Computed values

MgY2Te4 (space group P-6m2, hexagonal), neutral Y on the Mg site, 28-atom cell / DFT (PBE) / maximum local spin moment: 0.108 μB
half-Heusler ScPtSb (space group F-43m), neutral Pt-on-Sc antisite, 24-atom cell, from the pure elements / revPBE (remark: doubtful: it includes the strain energy of another functional's geometry) / defect formation energy: 4.2 eV
β-NaFeO2-type MgSiN2, neutral N-site vacancy (site 1 of 2), 32-atom cell, from the pure elements / SevenNet-0 (machine-learned potential) / defect formation energy: 5.8 eV
In2SeS (space group P63mc) / DFT-LDA / average electron effective mass: 0.08 m₀
Hf2Ge (space group I4/mcm, tetragonal), neutral Hf-site vacancy, 24-atom cell / DFT (PBE) / mean outward NN displacement Δr around the defect: -0.005 angstrom / maximum host-atom displacement: 0.170 angstrom
LiCuS(101) surface (space group P4_2/mmc, tetragonal), 9.5 Å film / DFT (PBEsol) / mean nearest-neighbour (NN) spacing: 2.317 angstrom / slab thickness between the outermost nuclei: 8.055 angstrom / shortest interatomic contact: 2.223 angstrom
TiSi (space group Cmmm) / DFT (PBE) / DOS near E_F (about ±0.4 eV): 0.623 states/eV per atom
Ba3Al3Si2Ge (space group R32, rhombohedral) / MACE-MPA-0 (machine-learned potential) / enthalpy of formation: -0.4 eV/atom
Ca2Au2Pb (space group P4/mbm), (100) surface, 7.9 Å film / r2SCAN meta-GGA (remark: doubtful) / DOS near E_F (about ±0.2 eV): 0.531 states/eV per atom
Cs2AgCuO2(010) surface (space group C2/m, monoclinic), 11.8 Å film / DFT (PBE) / specific surface energy: 0.2 J m-2
Zn5SeTe4(11-20) surface (space group R3m, rhombohedral), 6.4 Å film / DFT (PBE) (remark: doubtful: it includes the strain energy of another functional's geometry) / specific surface energy: 0.3 J m-2
PdNiGeSi(100) surface (space group Pmn2_1, orthorhombic), 10.3 Å film / r2SCAN meta-GGA / computed bandgap energy: 0.0 eV
η2-AlCu(100) surface (space group C2/m, monoclinic), 15.7 Å film / DFT (PBEsol) / mean nearest-neighbour (NN) spacing: 2.440 angstrom / slab thickness between the outermost nuclei: 14.37 angstrom / shortest interatomic contact: 2.328 angstrom
hexagonal diamond (C), (0001) slab, 10.4 Å film, hydrogen-capped / HSE06@PBE / computed bandgap energy: 3.1 eV [lab value: bulk C (phase not stated): band gap 5.47 eV (300 K)]
Ba4F4ICl3 (space group I4mm) / DFT (PBEsol) / frequency of the highest optical mode at Γ in the computed cell: 282.4 1/cm / BaFI–BaFCl mixing energy (P4/nmm endmembers as reference): 28.26 meV/atom
MgZnO2 (space group P3m1), P substituting for O (next to 3 Mg and 1 Zn), 1 in 18 / SevenNet-l3i5 (machine-learned potential) / substitution energy: 6.0 eV
WMoTe2Se2, freestanding sheet / DFT (PBEsol) / electron work function: 4.6 eV
TiS (space group P-6m2), (11-20) surface, 6.5 Å film / BLYP (remark: doubtful: it includes the strain energy of another functional's geometry) / specific surface energy: 1.1 J m-2
Ga4AlP2As3 (space group Cm), Ge substituting for As (site 2 of 3), 1 in 9 / r²SCAN+D3(BJ) (remark: doubtful: it includes the strain energy of another functional's geometry) / substitution energy: 1.5 eV
Pt2GeSi (space group P21/m), (010) surface, 3.7 Å film / RPBE (remark: doubtful: it includes the strain energy of another functional's geometry) / specific surface energy: 0.8 J m-2
CaTe, (110) thin film, about 9 Å thick / r2SCAN meta-GGA / E_vac − E_VBM: 4.6 eV
Cd3Pr (space group Fm-3m, cubic) / MACE-MPA-0 (machine-learned potential) (remark: not the ground state) / volume: 25 Å³ per atom
SnS2(001) surface (space group Fd-3m, cubic), 10.4 Å film / HSE06@PBE / computed E_g^dir: 1.824 eV [lab value: bulk SnS2 (P-3m1): smallest direct gap 2.88 eV (optical measurement)]
Zr3Ti2Si3 (space group P6_3/mcm, hexagonal) / DFT (PBE) / lattice parameter a: 7.805 angstrom / c-axis lattice parameter: 5.332 angstrom